DFT results

## InBiTe [#156], fixed InBiSe cell
PBE results
DOS within ~0.4 eV of EF: 0.495 states/eV per atom

## SnGe2SiO8 [Cmmm], -1% uniaxial strain along [100]
PBEsol results
energy difference ΔE with respect to the unstrained lattice: 1.413 meV atom⁻¹
uniaxial stress σ (positive in tension): -4.204 GPa

## alpha-alane (AlH3), at p = 1.5 GPa
PET-MAD-S 1.6+D3(BJ) (machine-learned potential) results
remark: without LO-TO splitting
maximum zone-center phonon frequency (no LO-TO splitting): 2104 cm-1

## Ti3WNi2Al6 [#10]
PBEsol results
ρ: 5.843 g cm⁻³
mean NN distance: 2.536 Å
lattice constant a: 7.240 Å
lattice parameter b: 2.791 Å
lattice constant c: 8.990 Å
β angle of the conventional unit cell: 108.3 deg

## BaMnO3 [#160]
optB88-vdW results
magnetic moment per atom: 0.20 Bohr magnetons per atom

## HfRhGe [#189], -2% [0001] uniaxial strain
r²SCAN results
lattice constant a: 6.623 Å
lattice constant c: 3.835 Å
ρ: 12.11 g cm⁻³
mean NN distance: 2.606 Å
shortest Hf–X distance (X in the first shell): 2.755 Å
longest Hf–X distance (X = first-shell neighbor): 3.427 Å
experiment: unstrained HfRhGe (P-62m): a = 6.591, c = 3.882 Å (X-ray powder diffraction)

## Sc2O2Te [#139]
HSE06 results
calculated minimum direct band gap: 2.494 eV

## GaSbO4 [#152], fixed GaAsO4 cell
PBE results
mean NN distance: 1.859 Å
mean distance between the antimony site and the 4 closest atoms: 1.901 Å

## ordered CdS0.5Se0.5 [#8], ordering with Cm symmetry, 56% of pairs unlike
WC results
cell volume per atom: 26.6 Å3/atom

## InLiO [P4/mmm], -1.6% biaxial strain in the (110) plane
LDA results
softest optical mode frequency at q = 0 (negative if unstable): 20.24 cm-1

## GdRu2B2 [Fddd]
PBE+U results
max. atomic spin moment ms: 6.900 μB

## NbSe2, freestanding sheet, biaxially strained in plane by +2.4%
WC results
DOS within ~0.2 eV of EF: 0.915 states/eV per atom

## NbPtS4 [#10]
PBE+D3(BJ) results
ρ: 6.131 g cm⁻³
mean NN distance: 2.425 Å
lattice constant a: 5.416 Å
lattice parameter b: 3.495 Å
lattice constant c: 5.957 Å
β angle of the conventional unit cell: 90.80 deg

## ordered HfS1.2Se0.8 [#8], -3% biaxial strain parallel to (001), zero out-of-plane strain
PBE+D3(BJ) results
remark: doubtful
energy difference ΔE with respect to the unstrained lattice: 22.33 meV atom⁻¹

## ordered In0.5Al0.5Sb [#8], -1% [010] uniaxial strain
PBEsol results
lattice constant a: 22.27 Å
lattice parameter b: 4.048 Å
lattice constant c: 7.099 Å
ρ: 6.335 g cm⁻³
mean NN distance: 2.877 Å
shortest Sb–X distance (X in the first shell): 2.815 Å

## 27R-SiC, -1.6% [1-100] uniaxial strain
GFN1-xTB (tight binding) results
calculated minimum direct band gap: 3.091 eV
experiment: unstrained SiC (3C, F-43m): smallest direct gap 5.8 eV (X5v-X1c critical point transition, assigned with band calculation, reflectivity)